Computed values

crystal, space group, measured, theory, remark, result
CuCo4S4, P-42m, -, r²SCAN, -, largest atomic moment 2.13 μB; magnetisation 0.40 T; size of the spin polarisation at Fermi level 69 %; lead of parallel spins over the best other order -74.2 meV per magnetic atom
Cu2MgMn3O8, R-3m, "CuMg0.5Mn1.5O4 (alloy, spinel, Fd-3m): saturation moment per atom 0.546 μB (4.2 K, treated at 700 C in N2, cooled very slowly)", r2SCAN+rVV10, -, largest atomic moment 2.66 μB; magnetisation 0.75 T; lead of parallel spins over the best other order 5 meV per magnetic atom
Mn3VO4, Pm-3m, -, PBE+U, -, largest atomic moment 4.26 μB; magnetisation 0.00 T; lead of parallel spins over the best other order -101 meV per magnetic atom
full-Heusler Ni2VSn, -, -, PBEsol, -, largest atomic moment 0.84 μB; magnetisation 0.00 T; size of the spin polarisation at Fermi level 0.0 %; lead of parallel spins over the best other order -6 meV per magnetic atom
RbNiF4, P4/mmm, -, r2SCAN+U, the magnetic order is undecided, largest atomic moment 0.87 μB; magnetisation 0.00 T
Gd6ZnAl, P4/mmm, -, PBE, -, largest atomic moment 7.31 μB; magnetisation 0.00 T; size of the spin polarisation at Fermi level 0.0 %; lead of parallel spins over the best other order -14 meV per magnetic atom
KNiF4, P-62m, -, r2SCAN+U, -, largest atomic moment 0.93 μB; magnetisation 0.00 T; lead of parallel spins over the best other order -63 meV per magnetic atom
Mn2Ge3O8, C2/m, -, r2SCAN+U+rVV10, -, largest atomic moment 4.18 μB; magnetisation 0.00 T; lead of parallel spins over the best other order -3 meV per magnetic atom
Cu2O(SO4), Fddd, "Cu2O(SO4) (monoclinic dolerophanite, C2/m): ordered moment 0.86 μB (for Cu, 1.5 K, neutron powder diffraction); CuS0.5O2.5 (alloy, C2/m): saturation moment per atom 0.0575 μB (along b, 1.5 K, neutron diffraction)", HSE06, -, largest atomic moment 0.75 μB; magnetisation 0.00 T; lead of parallel spins over the best other order -6 meV per magnetic atom
Yb2ZrS4, C2/m, -, r²SCAN, -, largest atomic moment 0.20 μB; magnetisation 0.00 T; lead of parallel spins over the best other order -5.2 meV per magnetic atom
BaTc2Bi2, I4/mmm, -, r2SCAN+rVV10, -, largest atomic moment 1.40 μB; magnetisation 0.00 T; size of the spin polarisation at Fermi level 0.0 %; lead of parallel spins over the best other order -9 meV per magnetic atom
Mn2Cu3ZnAl2, P-4m2, -, r²SCAN, -, largest atomic moment 3.76 μB; magnetisation 0.85 T; size of the spin polarisation at Fermi level 5 %; lead of parallel spins over the best other order 117 meV per magnetic atom
Pb2Fe2O5, P4mm, -, r2SCAN+U, -, largest atomic moment 3.78 μB; magnetisation 0.00 T; lead of parallel spins over the best other order -264 meV per magnetic atom
Cs2CrH5, P4/mmm, -, r²SCAN, -, largest atomic moment 2.23 μB; magnetisation 0.00 T; lead of parallel spins over the best other order -45 meV per magnetic atom
L10 VPt, -, -, r²SCAN, -, largest atomic moment 1.10 μB; magnetisation 0.00 T; size of the spin polarisation at Fermi level 0.0 %; lead of parallel spins over the best other order -43 meV per magnetic atom
EuMg2Pd, Cmcm, -, PBE, -, largest atomic moment 6.76 μB; magnetisation 0.00 T; size of the spin polarisation at Fermi level 0.0 %; lead of parallel spins over the best other order -6 meV per magnetic atom
manganese oxyhydroxide (MnO(OH)), Cc, -, r2SCAN+U+rVV10, -, largest atomic moment 3.33 μB; magnetisation 0.00 T; lead of parallel spins over the best other order -8 meV per magnetic atom
MnRuCl6, R3, -, r2SCAN+rVV10, the magnetic order is undecided, largest atomic moment 4.09 μB; magnetisation 0.19 T; size of the spin polarisation at Fermi level 100 %; lead of parallel spins over the best other order 3 meV per magnetic atom
Cd2VO4, P4_2/ncm, -, r2SCAN+U, -, largest atomic moment 0.78 μB; magnetisation 0.00 T; lead of parallel spins over the best other order -34 meV per magnetic atom
BaNi2F6, Fm-3m, -, r²SCAN, -, largest atomic moment 1.68 μB; magnetisation 0.00 T; lead of parallel spins over the best other order -118 meV per magnetic atom
Ce2Co5B2, R-3m, -, r²SCAN, -, largest atomic moment 1.14 μB; magnetisation 0.06 T; size of the spin polarisation at Fermi level 11 %
spinel ZnCr2Se4, -, "ordered moment 3 μB (for Cr, 4.2 K), saturation moment per atom 0.8571 μB (spinel, 2 K, magnetisation)", PBE, -, largest atomic moment 2.82 μB; magnetisation 0.47 T; lead of parallel spins over the best other order 4 meV per magnetic atom
LuOsGe, P-62m, -, r²SCAN, -, largest atomic moment 0.35 μB; magnetisation 0.03 T; size of the spin polarisation at Fermi level 13 %; lead of parallel spins over the best other order 1 meV per magnetic atom
GdRhSb, Pnma, -, r²SCAN, -, largest atomic moment 7.08 μB; magnetisation 0.00 T; size of the spin polarisation at Fermi level 0.0 %; lead of parallel spins over the best other order -6 meV per magnetic atom
Cs3NiO3, Cmcm, -, r²SCAN, -, largest atomic moment 1.67 μB; magnetisation 0.00 T; lead of parallel spins over the best other order -2 meV per magnetic atom
U2ReC2, I4/mmm, -, r²SCAN, -, largest atomic moment 0.66 μB; magnetisation 0.00 T; size of the spin polarisation at Fermi level 0.0 %; lead of parallel spins over the best other order -15 meV per magnetic atom
BeTaN2, P6_3mc, -, r²SCAN, -, largest atomic moment 0.22 μB; magnetisation 0.23 T; size of the spin polarisation at Fermi level 83 %; lead of parallel spins over the best other order 0.4 meV per magnetic atom
Mn4FeSb5, C2/c, -, r²SCAN, -, largest atomic moment 3.82 μB; magnetisation 0.96 T; size of the spin polarisation at Fermi level 6 %; lead of parallel spins over the best other order 71 meV per magnetic atom
Mn2Ge, P63/mmc, -, r²SCAN, -, largest atomic moment 3.69 μB; magnetisation 0.00 T; size of the spin polarisation at Fermi level 0.0 %; lead of parallel spins over the best other order -58.1 meV per magnetic atom
ReO3-type CaNbF6, -, -, r²SCAN, -, largest atomic moment 0.48 μB; magnetisation 0.00 T; lead of parallel spins over the best other order -1 meV per magnetic atom
HfNbSe4, R3m, -, r2SCAN+rVV10, the magnetic order is undecided, largest atomic moment 0.59 μB; magnetisation 0.07 T; size of the spin polarisation at Fermi level 68 %; lead of parallel spins over the best other order 0.0 meV per magnetic atom
Mn3VO6, P1, -, r2SCAN+U, -, largest atomic moment 4.08 μB; magnetisation 0.44 T; lead of parallel spins over the best other order -10 meV per magnetic atom